Calculated properties

PBE+D3 gives InN a formation energy of 0.04 eV per atom. In the lab, InN (P63mc) shows a formation enthalpy of -4.2 kcal/mol (298 K).
revPBE predicts that LiSrAl3N4 [P-1] has a formation energy of -1.01 eV per atom.
PBE+D3 predicts that half-Heusler TiNiSb has a formation energy of -0.53 eV per atom.
r²SCAN+D3 predicts that corundum-type Ti2O3 has a formation energy of -3.19 eV per atom. In the lab, it shows a formation enthalpy of -367 kcal/mol (corundum).
PBE+D3 predicts that ilmenite NiTiO3 [R-3] (remark: D3 may have made this false) has a formation energy of -2.10 eV per atom. Experimentally, it has a formation enthalpy of -1202 kJ/mol (298 K, Kubaschewski's thermochemical tables).
MS2 gives YbPO4 [I41/amd] a formation energy of -2.92 eV per atom. In the lab, it shows a formation enthalpy of -1937 kJ/mol, or -3.346 eV/atom (powder, 298 K, oxide-melt drop solution calorimetry).
PBE predicts that A15 Cr3Ga [Pm-3n] has a formation energy of -0.04 eV per atom. When Cr3Ga (Pm-3n) is measured, the formation enthalpy is -47.1 kJ/mol (give or take 0.019, by high-temperature direct synthesis calorimetry).
r²SCAN+rVV10 gives C14 NbMn2 a formation energy of -0.07 eV per atom. In experiments on it, the formation enthalpy is -45.04 kJ/mol (C14 Laves, MgZn2-type, 298 K, drop isoperibolic calorimetry in Ni bath).
vdW-DF-cx predicts that B1 RbCl has a formation energy of -2.11 eV per atom. Experimentally, RbCl (Fm-3m) has a formation enthalpy of -430.4 kJ/mol (rock-salt, 298 K).
revPBE predicts that Tl2Ba2CaCu2O8 [I4/mmm] has a formation energy of -1.36 eV per atom.
LDA gives KGaSnSe4 [I222] a formation energy of -0.66 eV per atom.
HSEsol gives KCu4AsS4 [P21] a formation energy of -0.51 eV per atom.
vdW-DF3-opt2 gives Ti2GeC MAX phase [P63/mmc] a formation energy of -0.88 eV per atom.
r²SCAN+rVV10 predicts that 1T-TiSe2 [P-3m1] has a formation energy of -1.30 eV per atom.
HSE06 predicts that RbSn2Br5 [I4/mcm] has a formation energy of -1.11 eV per atom.
BLYP predicts that C15 CaAl2 [Fd-3m] has a formation energy of -0.41 eV per atom. Experiment gives it a formation enthalpy of -100 kJ/mol.